First-principles data

formula & space group & system & method & remark & result & experiment \\
\hline
VSbO$_5$ & No. 52 & - & DFT-r2SCAN & - & total magnetic moment per atom 0.00 μ_B/atom & - \\
Zr4Co7Ga & R-3m & - & DFT-r2SCAN & - & rigidity modulus 56 GPa; Young modulus 151 GPa & - \\
K$_2$ZnO$_2$ & No. 72 & - & DFT-r2SCAN & - & atomic volume 16.7 Å3/atom & - \\
LaCuSi & No. 194 & - & DFT-r2SCAN & - & atomic volume 21.5 Å3/atom & volume = 21.41 Å³/atom (diffraction) \\
Ca5Ga6O14 & Cc & - & DFT-r2SCAN & - & total magnetic moment per atom 0.00 μ_B/atom & - \\
Mg$_2$Be$_3$(PO$_4$)$_3$(OH) & No. 37 & - & DFT-r2SCAN & - & atomic volume 11.8 Å3/atom & - \\
SrCa2Zr6N9 & C2/m & - & DFT-r2SCAN & - & heat of formation -1.78 eV per atom & - \\
ordered Ba$_{0.5}$Ca$_{0.5}$O$_2$ & No. 12 & - & DFT-HSE06 & - & total magnetic moment per atom 0.00 μ_B/atom & - \\
SrCaCuScO$_3$S(101) slab & No. 129 & - & DFT-r2SCAN & - & surface energy 0.87 J m⁻² & - \\
GaGeSe$_4$(101) slab & No. 121 & - & r2SCAN+rVV10 & perhaps lowered by a distortion & surface energy 0.25 J m⁻² & - \\
Pd$_5$Hg & No. 8 & - & DFT (LDA) & - & heat of formation -0.10 eV per atom & - \\
GdAg$_{15}$Al$_7$[BO$_3$(OH)](BO$_4$)$_7$ & No. 1 & - & DFT-r2SCAN & - & atomic volume 10.9 Å3/atom & - \\
NiNb$_7$S$_{16}$ & No. 11 & - & r2SCAN+rVV10 & - & atomic volume 19.4 Å3/atom & - \\
RbKPdTeO$_5$ & No. 12 & - & DFT-HSE06 & - & calculated minimum direct band gap 3.65 eV & - \\
ZnIn$_2$GeN$_4$ & No. 82 & oxygen substitutional on nitrogen & a hydrogen-like model (on r2SCAN+rVV10's band mass) & a hydrogen-like estimate & dopant donor level below the CBM 0.01 eV; deepest defect energy level (above the VBM or below the CBM, whichever is closer) 0.01 eV & - \\
Mg$_4$ThN$_4$ & No. 13 & - & DFT-r2SCAN & - & atomic volume 14.5 Å3/atom & - \\